{"formula": "ordered Ba0.75Sr0.25CuO2", "sg": "Cm", "xc": "MACE-MPA-0 (machine-learned potential)", "atomic volume [Å³/atom]": 16.5}
{"formula": "CaB2Se4", "sg": "Cccm", "xc": "r2SCAN", "atomic volume [Å³/atom]": 21.1}
{"formula": "Ti2Sb2TeSe", "sg": "Imm2", "case": "at 1 GPa", "xc": "PET-OMat-S (machine-learned potential)", "atomic volume [Å³/atom]": 22.0}
{"formula": "Pd2Sn3", "sg": "P63/mmc", "case": "-3% biaxial strain in the (10-10) plane", "xc": "SevenNet-l3i5 (machine-learned potential)", "atomic volume [Å³/atom]": 22.0}
{"formula": "Mo2W2PdPt7", "sg": "Pmm2", "xc": "EAM (force field)", "atomic volume [Å³/atom]": 15.8}
{"formula": "CrPt2Cd", "sg": "P4/mmm", "case": "-1.2% uniaxial strain along [110]", "xc": "r2SCAN", "atomic volume [Å³/atom]": 15.6}
{"formula": "C2H16B9N", "sg": "P21", "experimental value": "volume 8.97 Å³/atom (293 K, diffraction)", "xc": "rVV10", "atomic volume [Å³/atom]": 8.5}
{"formula": "AgI3", "sg": "R-3m", "xc": "GFN1-xTB (tight binding)", "atomic volume [Å³/atom]": 38.3}
{"formula": "cubic copper nitride", "experimental value": "volume 13.87 Å³/atom (diffraction)", "xc": "LDA", "atomic volume [Å³/atom]": 13.0}
{"formula": "MgSc2Ir", "sg": "P4/mmm", "case": "+1% biaxial strain in the (110) plane", "xc": "r2SCAN", "atomic volume [Å³/atom]": 20.7}
{"formula": "ordered AgGaS0.5Se1.5", "sg": "P1", "case": "P1 order with 58% unlike pairs", "xc": "r2SCAN", "atomic volume [Å³/atom]": 24.1}
{"formula": "cesium uranate", "sg": "I4/mmm", "xc": "PET-OMat-S+D3(BJ) (machine-learned potential)", "atomic volume [Å³/atom]": 20.6}
{"formula": "Hf4Ru5Zn", "sg": "P4/mmm", "xc": "MACE-MPA-0 (machine-learned potential)", "atomic volume [Å³/atom]": 16.4}
{"formula": "Sr2CaMgCu4As4", "sg": "C2/m", "xc": "PET-OMat-S (machine-learned potential)", "atomic volume [Å³/atom]": 20.6}
{"formula": "C22H12S4", "sg": "P-1", "case": "at 4 GPa", "experimental value": "C22H12S4 (P-1) at ambient pressure: volume 10.92 Å³/atom (93 K, diffraction)", "xc": "rVV10", "remark": "doubtful: the cell isn't fully relaxed", "atomic volume [Å³/atom]": 9.3}
{"formula": "BiSbTe", "sg": "P4/nmm", "xc": "PBEsol", "atomic volume [Å³/atom]": 29.7}